DFT results

Compound	Space group	System	Method	Remark	Result	expt.
orthorhombic MnFe₃Co₂Ni₂	Amm2	at a pressure of 5 GPa	PBEsol	doubtful	lattice constant a 2.441 Å; lattice parameter b 9.768 Å; cell parameter along the c axis 6.957 Å; crystal density 9.163 g/cm^3; average nearest-neighbor distance 2.409 Å; shortest Fe–X distance (X in the first shell) 2.432 Å	-
cubic Rb₂MnFeC₆N₆	Fm-3m	-1% uniaxial deformation along [111]	PBEsol	-	lattice constant a 9.891 Å; crystal density 3.006 g/cm^3; average nearest-neighbor distance 1.555 Å; shortest Mn–X distance (X in the first shell) 1.906 Å; longest Mn bond length in the first coordination shell 1.906 Å; ⟨ε⊥⟩ 0.471 %	-
monoclinic Hg₂SO₄	P2/c	-	r2SCAN+D3(BJ)	-	lattice constant a 6.337 Å; lattice parameter b 4.390 Å; cell parameter along the c axis 8.365 Å; crystal density 7.104 g/cm^3; average nearest-neighbor distance 1.688 Å; ∠(a, c) of the conventional cell 92.40 deg	a = 6.277, b = 4.429, c = 8.36 Å (single crystal, 295 K, single-crystal X-ray diffraction, on the paper's own axes)
InVO₄-III	-	-	HSE06	-	lattice constant a 5.720 Å; lattice parameter b 8.582 Å; cell parameter along the c axis 6.661 Å; crystal density 4.668 g/cm^3; average nearest-neighbor distance 1.766 Å; shortest In–X distance (X in the first shell) 2.135 Å	a = 5.733, b = 8.501, c = 6.559 Å (powder XRD, on the paper's own axes); InVO4 (phase not stated): density 4.61 g/cm³ (crystalline phase)